Simulation summary

Formula, Space group, Case, lab value, Method, Remark, Result
RuCu3Ni2, P3m1, -, -, DFT-r2SCAN, -, density of electronic states g(E) within roughly 0.2 eV on either side of the Fermi level 0.808 states/eV per atom; spin polarization near E_F -35.08 %; maximum local spin moment 0.731 Bohr magnetons
Co2 Hf1 Si2, I4/mmm, -, -, vdW-DF3-opt2, -, cell volume per atom 13.1 Å^3/atom
As3 Cd2 P1 Si2, C2, -, -, SG4, -, cell volume per atom 22.8 Å^3/atom
CuBiW2O8, P1, -0.5% biaxial strain in the (001) plane, "unstrained CuBiW2O8 (P1): band gap = 1.8 eV (powder, UV-visible absorption)", OFR2, -, calculated energy band gap 1.23 eV
Li1 P1 Sn1, R-3m, on the lattice of LiSnAs, -, mBEEF, doubtful: the gap is so narrow that the bands may be crossed or inverted, calculated energy band gap 0.14 eV
Cu2 Ge1 Hg1 Se2 Te2, Fmm2, "+1.6% biaxial strain in the (010) plane, other dimensions held", -, DFT-PBEsol, -, min. optical phonon freq. at Γ (imag. as negative) 31.43 cm⁻¹
ordered Hf0.25Zr0.75P, Pm-3m, -, -, r2SCAN+rVV10+SOC, -, density of electronic states g(E) within roughly 0.2 eV on either side of the Fermi level 0.395 states/eV per atom
Al2 In1 N4 Sc1, P2/m, -, -, DFT-r2SCAN, without LO-TO splitting, highest optical phonon frequency at Γ 680 cm⁻¹